Calculated properties

We ran DFT-LDA on Au2Al3 [P-3m1] (remark: without LO-TO splitting) and found that its ω<sub>max</sub>(Γ) is 289 cm-1.

We ran HSE06 hybrid DFT on Cu4 Pd1 Sr1 [P-6m2] (remark: without LO-TO splitting) and found that its ω<sub>max</sub>(Γ) is 221 cm-1.

We ran DFT (PBEsol) on Bi1 K1 O6 Ti2 [P4mm] (remark: without LO-TO splitting) and found that its ω<sub>max</sub>(Γ) is 760 cm-1.

In the lab, unstrained Ba2ZnWO6 (Fm-3m) shows a highest zone-centre phonon of 822 cm⁻¹ (powder, Raman). We ran HSE06 hybrid DFT on cubic double perovskite Ba<sub>2</sub>ZnWO<sub>6</sub> (biaxial ε<sub>∥</sub> = +1.2%, (110) plane) (remark: without LO-TO splitting) and found that its ω<sub>max</sub>(Γ) is 826 cm-1.